Computed values

When BiAuO2 (P2/c) is calculated with DFT (r2SCAN), the mass per unit volume is 9.47 g/cm3 and the cohesion energy is 3.61 eV per atom.

We ran DFT (r2SCAN) on the NiCu17P9 (211) surface (I-4m2) (no spin) and found that its surface energy per unit area is 1.0 J/m^2.

We ran r2SCAN+rVV10 on CsBa3(CN2)(N3)F4 (P2_12_12) and found that its mean atomic volume is 19 Å³/atom.

We ran DFT (r2SCAN) on Ba4Al6O12(O2) (I-42m) and found that its mean atomic volume is 18 Å³/atom.

We ran DFT (r2SCAN) on Ni4Ga3Ge (Im-3m) and found that its mean atomic volume is 12 Å³/atom.

When Cr2AlC MAX phase (P6_3/mmc) is calculated with DFT (PBEsol), the shear elastic modulus is 147 GPa and the Young's modulus is 355 GPa. Measurements on Cr2AlC (P63/mmc) find a shear modulus of 116 GPa (211 MAX phase) and a Young's modulus of 288 GPa (sample of density 5.1 g/cm3).

We ran RPBE on the CuPtO2 (101) surface (Pmmm) and found that its ΔE_CO* (RPBE) is -0.58 eV.

We ran the study of adsorption in HSE06 (starting from r2SCAN's structures) on the LiCu3ZnSi2S7 (100) surface (P1) and found that its E_ads(H) from HSE06 is 1.26 eV.

When KCa4Fe2TiSbO11 (P2_1) is calculated with DFT (r2SCAN), the mean atomic volume is 14 Å³/atom.

When Ba7Rh2Bi (Cmc2_1) is calculated with r2SCAN+rVV10, the ΔEf is -0.4 eV per atom.

When NaBaSnTaO6 (P4_2/mmc) is calculated with hybrid DFT (HSE06), the ΔEf is -2.5 eV per atom.

We ran r2SCAN+rVV10 on Rb2LiAlAs2 (Ibam) and found that its mean atomic volume is 26 Å³/atom.

We ran r2SCAN+U on AuGe7V16O48 (P1) (remark: the magnetic order is undecided) and found that its total magnetic moment per atom is 0.2 μ_B/atom.

We ran DFT (r2SCAN) on the (100) surface of La2Sc5Zr3C2N8 (Cm) and found that its surface energy per unit area is 0.5 J/m^2.

When IrCuGa2 (Cmme) is calculated with DFT (r2SCAN), the total magnetic moment per atom is 0.0 μ_B/atom.

We ran DFT (r2SCAN) on LiAlTa2Nb2O12 (C2/m) and found that its shear elastic modulus is 90 GPa and its Young's modulus is 229 GPa.

We ran hybrid DFT (HSE06) on SrMoN2 (P6_3/mmc) and found that its calculated band gap Eg is 0.2 eV.

When 1T-MnO2 is calculated with r2SCAN+rVV10, the mean atomic volume is 10 Å³/atom. Experimentally, MnO2 (P42/mnm) has a volume of 9.30 Å³/atom (diffraction).

When Nb5VO15 (Cc) is calculated with DFT (r2SCAN), the mean atomic volume is 12 Å³/atom.

When Al2Se3 (P6_1) is calculated with DFT (r2SCAN), the total magnetic moment per atom is 0.0 μ_B/atom.

We ran DFT (r2SCAN) on ScNi4Ge2 (P42/mnm) and found that its shear elastic modulus is 60 GPa and its Young's modulus is 161 GPa.

We ran r2SCAN+rVV10 on the (11-1) surface of Rb5Gd2Sc3O10 (C2/m) and found that its surface energy per unit area is 0.8 J/m^2.

When Nb3C2As (P6_3/mmc) is calculated with DFT (r2SCAN), the ΔEf is -0.7 eV per atom.

When Sc4Ti3WN8 (R-3m) is calculated with DFT (r2SCAN), the total magnetic moment per atom is 0.0 μ_B/atom.

When Ca16CuTi15O48 (P-1) is calculated with r2SCANh, the mass per unit volume is 4.12 g/cm3 and the decomposition energy ΔEd (compound minus competing phases) is 19 meV per atom.

We ran hybrid DFT (HSE06) on KLiO (C2/m) and found that its calculated minimum direct energy gap is 3.67 eV, its mass per unit volume is 2.15 g/cm3 and its decomposition energy ΔEd (compound minus competing phases) is 24 meV per atom.

When Ca2PtCuAs2 (P-6m2) is calculated with hybrid DFT (HSE06), the calculated band gap Eg is 0.0 eV.

We ran DFT (r2SCAN) on Co18Au20Ge3 (P-3) and found that its ΔEf is 0.1 eV per atom.

When HfWC2 (P6_3/mmc) is calculated with DFT (r2SCAN), the K0 is 316 GPa.

We ran DFT (r2SCAN) on Cu2NiFeS4 (P-42m) and found that its K0 is 86 GPa.

We ran HSE06, as a correction to r2SCAN on the β-MgMoO4 (110) surface (C2/m) and found that its depth of the HSE06 conduction band minimum below the vacuum level is 2.65 eV and its HSE06 ionization potential of the most stable surface is 8.04 eV.

We ran r2SCAN+rVV10 on Cd8BeTe9 (C222) and found that its ΔEf is -0.4 eV per atom.